r2SCAN+rVV10 gives trigonal NbMo2 (P-3m1) a density of states N(E) averaged over approximately EF ± 0.2 eV of 0.504 states/eV per atom. DFT (r2SCAN) predicts that orthorhombic Sn2Ge2HfSi3O16 (Pmm2) has a heat of formation of -2.3 eV per atom. rVV10 gives a neutral Se-on-S antisite defect (Se_{S}) (site 1 of 6) in trigonal TiSnS3Se (P3m1) (36-site supercell, all Δμ = 0 relative to the elemental phases) a formation enthalpy of 0.5 eV. WC predicts that the (010) surface of orthorhombic CoPd2Ni3 (Amm2) (3.7 Å thick) has a calculated band gap of 0.0 eV. DFT-PBEsol gives the (001) surface of orthorhombic sodium tantalate (Pnma) (5.5 Å thick) an electron affinity (EA) of 2.6 eV. PBE+D3+U predicts that an Ag-on-Zn substitution (Ag_{Zn}) in trigonal zinc silicon nitride (P3m1) (x_Ag = 25%) (remark: doubtful) has a net spin magnetization integrated over the cell of 0.999 Bohr magnetons and a maximum site-projected spin moment of 0.184 Bohr magnetons. PET-OMat-S+D3(BJ) (machine-learned potential) predicts that trigonal InGaAlAs3 (P3m1) has a stiffness matrix element C44 of 27.63 GPa. MS2 predicts that tetragonal CsKTaCl6 (I-4m2) (remark: doubtful: the average over energy may be far from the value at the Fermi level itself, and can even change the other way) has a density of states N(E) averaged over approximately EF ± 0.4 eV of 0.549 states/eV per atom. In experiments on Cd2SnO4 (Pbam), a = 5.546, b = 9.888, c = 3.193 Å (diffraction, on the paper's own axes). DFT-PBEsol gives Sr2PbO4-type cadmium stannate an a of 5.578 Å, a cell parameter along the b axis of 9.918 Å, a unit-cell edge length c of 3.199 Å, a D_calc of 7.647 g/cm³, a mean nearest-neighbour (NN) spacing of 2.132 Å and a separation of the closest pair of atoms of 2.059 Å. r2SCAN+rVV10 gives monoclinic MoReS4 (Pm) a density of states N(E) averaged over approximately EF ± 0.2 eV of 0.498 states/eV per atom. DFT (r2SCAN) gives the (010) surface of monoclinic ordered GeSe0.5Te0.5 (Cm) (6.1 Å thick) a surface energy of 0.4 J m-2. DFT-PBEsol predicts that the (110) surface of tetragonal BSbO4 (I41/amd) (6.7 Å thick) has an electron affinity (EA) of 6.6 eV. WC predicts that the (001) surface of C54 titanium digermanide (11.0 Å thick) has a WF of 4.2 eV. DFT-PBEsol predicts that the (101) surface of tetragonal TiNiSi4 (P4/mmm) (6.3 Å thick) has a WF of 4.9 eV. DFT-PBEsol gives the (11-20) surface of trigonal GaAl2P3 (P3m1) (7.7 Å thick) a mean nearest-neighbour (NN) spacing of 2.333 Å, a slab thickness between the outermost nuclei of 6.220 Å and a separation of the closest pair of atoms of 2.320 Å. PW91 predicts that orthorhombic ordered Hf0.5Ti0.5Si2 (F222) (remark: doubtful: it includes the strain energy of another functional's geometry) has a formation energy referenced to the Fddd phases of TiSi2 and HfSi2 of 24.37 meV atom⁻¹. SCAN gives monoclinic ordered Sn0.375Si0.625 (Cm) a heat of formation of 0.2 eV per atom. DFT-PBEsol gives the (001) surface of Sc2TaNbO8 (Immm) (3.4 Å film) a surface energy of 1.0 J m-2. DFT-PBE gives the (100) surface of orthorhombic IrNiGe2 (Pmn21) (7.3 Å thick) a surface energy of 1.5 J m-2. DFT-PBEsol gives the (110) surface of orthorhombic FeCo2NiB2 (Fmm2) (5.4 Å thick) a WF of 4.7 eV. DFT-PBE predicts that the (11-20) surface of hexagonal NaAuTe (P63/mmc) (7.1 Å thick) has a mean nearest-neighbour (NN) spacing of 2.789 Å, a slab thickness between the outermost nuclei of 5.294 Å and a separation of the closest pair of atoms of 2.627 Å. DFT-PBE gives the neutral Cu interstitial (Cu_{i}) in trigonal Sr2H3I (P-3m1) (24-atom supercell) (remark: doubtful: the moment doesn't fit the electron count, so bands are partly filled on this k-mesh) a net spin magnetization integrated over the cell of 0.579 Bohr magnetons and a maximum site-projected spin moment of 0.047 Bohr magnetons. DFT-PBEsol predicts that a neutral Al vacancy defect (Vac_{Al}) (next to 1 N) in monoclinic Ga4Al2As5N (Pm) (24-site supercell, all Δμ = 0 relative to the elemental phases) has a formation enthalpy of 3.3 eV. Measurements on bulk SiO2 (phase not stated) find a band gap of 9.0 eV (300 K). HSE06@PBE predicts that the (100) surface of alpha-cristobalite silica (P43212) (5.0 Å thick) has a calculated band gap of 7.7 eV. DFT-PBE predicts that orthorhombic AuInAsCl (Pmn21) has a mean atomic volume of 25 Å³/atom. DFT (LDA) gives the (11-20) surface of rhombohedral VGe2Sb (R3m) (3.6 Å thick) a surface energy of 0.9 J m-2. HSE06@PBE predicts that the (010) surface of monoclinic HgZn5Te6 (Cm) (13.0 Å thick) has an electron affinity (EA) of 3.5 eV. DFT-PBE predicts that the (11-20) surface of TiNbAlC (P-6m2) (7.7 Å film) has a mean nearest-neighbour (NN) spacing of 2.257 Å, a slab thickness between the outermost nuclei of 6.120 Å and a separation of the closest pair of atoms of 2.034 Å. In experiments on HfC (Fm-3m), the work function is 3.4 eV. DFT (LDA) gives the (11-20) surface of hexagonal hafnium carbide (P63mc) (3.8 Å thick) a WF of 3.6 eV. LAK gives tetragonal LaPd2AsP (I4mm) (remark: doubtful: it includes the strain energy of another functional's geometry) a formation energy referenced to the I4/mmm phases of LaPd2As2 and LaPd2P2 of 4.078 meV atom⁻¹. DFT-PBE gives the (11-20) surface of rhombohedral Ga2Al2C3 (R-3m) (5.0 Å thick) an electron affinity (EA) of 4.4 eV. DFT (r2SCAN) gives tetragonal KLi2PS4 (I-42m) an a of 6.483 Å and a unit-cell edge length c of 8.120 Å.